Calculated properties

Ba2Cu3O4Cl2 in I4/mmm was studied in optB86b-vdW, where its speed of sound for longitudinal waves equals 4.22 km/s, its transverse sound speed cT equals 2.19 km/s and its Debye characteristic temperature equals 253 K.

half-Heusler FeNbSb was studied in r²SCAN+D3, where its speed of sound for longitudinal waves equals 5.94 km/s, its transverse sound speed cT equals 3.25 km/s and its Debye characteristic temperature equals 417 K. Experimentally, FeNbSb (F-43m) has a Debye temperature of 375 K (polycrystal, calorimetric, C/T vs T² fit below 11 K).

Within BLYP, GaNdO3 in Pnma is found to have a speed of sound for longitudinal waves of 5.86 km/s, a transverse sound speed cT of 3.17 km/s and a Debye characteristic temperature of 451 K. Experimentally, GaNdO3 (Pnma) has a Debye temperature of 514.2 K (77 K, from elastic constants, ultrasonic elastic constants).

Within PBE+D3, NiLuSi3 in Cmmm is found to have a speed of sound for longitudinal waves of 6.10 km/s, a transverse sound speed cT of 3.64 km/s and a Debye characteristic temperature of 482 K.

CoPS3 in C2/m was studied in rVV10, where its speed of sound for longitudinal waves equals 4.72 km/s, its transverse sound speed cT equals 2.58 km/s and its Debye characteristic temperature equals 281 K.

Within optB86b-vdW, InP is found to have a speed of sound for longitudinal waves of 4.71 km/s, a transverse sound speed cT of 2.56 km/s and a Debye characteristic temperature of 284 K. In experiments on it, the longitudinal speed of sound is 5.13 km/s (zincblende, 300 K), the transverse speed of sound is 3.1 km/s (zincblende, 300 K) and the Debye temperature is 420 K.

alpha-Bi2O3 was studied in vdW-DF-cx, where its speed of sound for longitudinal waves equals 3.45 km/s, its transverse sound speed cT equals 1.85 km/s and its Debye characteristic temperature equals 240 K. Experiment gives it a Debye temperature of 316 K (α).

Within MS2, Pt in Fm-3m is found to have a speed of sound for longitudinal waves of 4.16 km/s, a transverse sound speed cT of 1.65 km/s and a Debye characteristic temperature of 226 K. Measurements on it find a longitudinal speed of sound of 4.08 km/s (fcc, 293 K), a transverse speed of sound of 1730 m/s, or 1.73 km/s (293 K) and a Debye temperature of 225 K.

joegoldsteinite (Cr2MnS4) was studied in LAK, where its speed of sound for longitudinal waves equals 6.25 km/s, its transverse sound speed cT equals 3.31 km/s and its Debye characteristic temperature equals 410 K.

full-Heusler Pd2LiGe was studied in vdW-DF3-opt2, where its speed of sound for longitudinal waves equals 4.41 km/s, its transverse sound speed cT equals 1.85 km/s and its Debye characteristic temperature equals 241 K. As measured, it has a Debye temperature of 244 K (from the heat capacity's T³ term, on a polycrystal).

Within PBE+U, layered LiVO2 in R-3m is found to have a speed of sound for longitudinal waves of 7.24 km/s, a transverse sound speed cT of 4.16 km/s and a Debye characteristic temperature of 642 K.

Within r²SCAN+D3, chiral clathrate Ba6Ge25 is found to have a speed of sound for longitudinal waves of 3.83 km/s, a transverse sound speed cT of 2.19 km/s and a Debye characteristic temperature of 248 K. Experiment gives Ba6Ge25 (P4132) a Debye temperature of 310 K (type-IX clathrate, calorimetric, heat capacity).

Ca3Al2Si3O12 in Ia-3d was studied in optB86b-vdW, where its speed of sound for longitudinal waves equals 9.15 km/s, its transverse sound speed cT equals 5.35 km/s and its Debye characteristic temperature equals 807 K. Experimentally, it has a longitudinal speed of sound of 9.31 km/s (grossular, 298 K, Voigt-Reuss-Hill average), a transverse speed of sound of 5.43 km/s (grossular, 298 K, Voigt-Reuss-Hill average) and a Debye temperature of 824 K (grossular garnet, 300 K).

Within r²SCAN+D3, InN is found to have a speed of sound for longitudinal waves of 5.62 km/s, a transverse sound speed cT of 2.85 km/s and a Debye characteristic temperature of 382 K. Experiment gives InN (P63mc) a Debye temperature of 660 K (298 K).

Within rVV10, zinc-blende HgSe in F-43m is found to have a speed of sound for longitudinal waves of 2.79 km/s, a transverse sound speed cT of 1.20 km/s and a Debye characteristic temperature of 126 K. Measurements on HgSe (F-43m) find a Debye temperature of 152 K (zinc blende, from elastic constants).

Within DFT (LDA), hcp Y in P63/mmc is found to have a speed of sound for longitudinal waves of 3.97 km/s, a transverse sound speed cT of 2.27 km/s and a Debye characteristic temperature of 242 K. As measured, it has a longitudinal speed of sound of 4280 m/s (α), a transverse speed of sound of 2.38 km/s (293 K) and a Debye temperature of 214 K (hexagonal).

FeSi2 in Cmce was studied in rev-vdW-DF2, where its speed of sound for longitudinal waves equals 8.41 km/s, its transverse sound speed cT equals 5.07 km/s and its Debye characteristic temperature equals 721 K. As measured, FeSi2 (Cmce) has a Debye temperature of 630 K (0 K, calorimetric, heat capacity).

body-centered cubic V was studied in LAK, where its speed of sound for longitudinal waves equals 6.09 km/s, its transverse sound speed cT equals 3.24 km/s and its Debye characteristic temperature equals 441 K. Experiment gives it a longitudinal speed of sound of 6 km/s (polycrystal, 293 K), a transverse speed of sound of 2.78 km/s (polycrystal, 295 K, ultrasonic interferometry) and a Debye temperature of 399 K (0 K, from elastic constants).

Within BEEF-vdW, Co3LuB2 in P6/mmm is found to have a speed of sound for longitudinal waves of 6.29 km/s, a transverse sound speed cT of 3.65 km/s and a Debye characteristic temperature of 545 K. Measurements on Co3LuB2 (P6/mmm) find a Debye temperature of 476 K (calorimetric, specific heat).

gamma-Si3N4 in Fd-3m was studied in vdW-DF2, where its speed of sound for longitudinal waves equals 12.3 km/s, its transverse sound speed cT equals 7.86 km/s and its Debye characteristic temperature equals 1232 K. Experiment gives it a longitudinal speed of sound of 12.55 km/s (cubic spinel (gamma), ceramic, Brillouin scattering) and a transverse speed of sound of 7.84 km/s (cubic spinel (gamma), ceramic, Brillouin scattering). Experiment gives Si3N4 (amorphous) a Debye temperature of 985 K.

B6P in R-3m was studied in BLYP, where its speed of sound for longitudinal waves equals 13.2 km/s, its transverse sound speed cT equals 8.68 km/s and its Debye characteristic temperature equals 1364 K. In the lab, it shows a Debye temperature of 1160 K (boron carbide type, from elastic constants, sound velocities).

Within DFT-PBEsol, Li2MoO4 in R-3 is found to have a speed of sound for longitudinal waves of 4.62 km/s, a transverse sound speed cT of 2.32 km/s and a Debye characteristic temperature of 321 K.

Within revPBE, TaPbSe2 in P-6m2 is found to have a speed of sound for longitudinal waves of 3.07 km/s, a transverse sound speed cT of 1.59 km/s and a Debye characteristic temperature of 167 K. In the lab, it shows a Debye temperature of 161 K (from the low-temperature heat capacity, on a single crystal).

Within AM05, InSb is found to have a speed of sound for longitudinal waves of 3.50 km/s, a transverse sound speed cT of 1.95 km/s and a Debye characteristic temperature of 196 K. Experimentally, it has a longitudinal speed of sound of 3.4 km/s, a transverse speed of sound of 1.91 km/s (293 K) and a Debye temperature of 200 K (zincblende, from elastic constants).

Within optB86b-vdW, IrNb3 in Pm-3n is found to have a speed of sound for longitudinal waves of 5.67 km/s, a transverse sound speed cT of 3.01 km/s and a Debye characteristic temperature of 386 K. In experiments on it, the Debye temperature is 377 K (calorimetric, specific heat).

Within DFT (LDA), distorted-rutile NbO2 in I41/a is found to have a speed of sound for longitudinal waves of 7.53 km/s, a transverse sound speed cT of 3.68 km/s and a Debye characteristic temperature of 545 K. When it is measured, the longitudinal speed of sound is 7.877 km/s (tetragonal, 298 K, Hill average from single-crystal constants, ultrasonic pulse), the transverse speed of sound is 4.069 km/s (tetragonal, 298 K, Hill average from single-crystal constants, ultrasonic pulse) and the Debye temperature is 597 K (from elastic constants, from low-temperature ultrasonic elastic constants).

rhombohedral Bi was studied in BEEF-vdW, where its speed of sound for longitudinal waves equals 2.12 km/s, its transverse sound speed cT equals 1.13 km/s and its Debye characteristic temperature equals 106 K. In experiments on Bi (R-3m), the longitudinal speed of sound is 2.18 km/s (plate (bulk) velocity), the transverse speed of sound is 1.1 km/s (polycrystal, 293 K) and the Debye temperature is 119 K (low-temperature value).

Within MS2, rock-salt YS is found to have a speed of sound for longitudinal waves of 5.84 km/s, a transverse sound speed cT of 3.13 km/s and a Debye characteristic temperature of 354 K. Measurements on it find a longitudinal speed of sound of 5794 m/s (NaCl type, polycrystal), a transverse speed of sound of 3.18 km/s (from the elastic constants, on a single crystal) and a Debye temperature of 387 K (NaCl structure, from elastic constants, from measured elastic constants).

Within OFR2, Mo is found to have a speed of sound for longitudinal waves of 6.57 km/s, a transverse sound speed cT of 3.48 km/s and a Debye characteristic temperature of 464 K. In the lab, it shows a longitudinal speed of sound of 6.25 km/s (polycrystal, 295 K), a transverse speed of sound of 3505 m/s, or 3.505 km/s (293 K) and a Debye temperature of 460 K (calorimetric, natural isotopic composition).

Within r²SCAN+D3, beta-PbF2 is found to have a speed of sound for longitudinal waves of 3.77 km/s, a transverse sound speed cT of 1.77 km/s and a Debye characteristic temperature of 230 K. In the lab, it shows a longitudinal speed of sound of 3.431 km/s (fluorite, single crystal, 300 K, Hill average of single-crystal constants, ultrasonic pulse), a transverse speed of sound of 1.7 km/s (fluorite, 298 K, Hill average of single-crystal elastic constants, resonance) and a Debye temperature of 218 K (β).

Within rVV10, KI in Fm-3m is found to have a speed of sound for longitudinal waves of 2.71 km/s, a transverse sound speed cT of 1.46 km/s and a Debye characteristic temperature of 129 K. In experiments on KI (Fm-3m), the longitudinal speed of sound is 2.54 km/s (rock salt, single crystal, 298 K, Hill average of single-crystal constants, ultrasonic pulse), the transverse speed of sound is 1.382 km/s (rock salt, single crystal, 295 K, Hill average of single-crystal constants, ultrasonic pulse) and the Debye temperature is 131 K (NaCl structure, 298 K, from elastic constants).

B2 FeTi was studied in DFT-r2SCAN, where its speed of sound for longitudinal waves equals 7.31 km/s, its transverse sound speed cT equals 4.15 km/s and its Debye characteristic temperature equals 585 K. Measurements on it find a Debye temperature of 529 K (CsCl type, Mossbauer lattice temperature from 78-295 K slope, bare Fe atom mass assumed, 57Fe Mossbauer recoil-free fraction).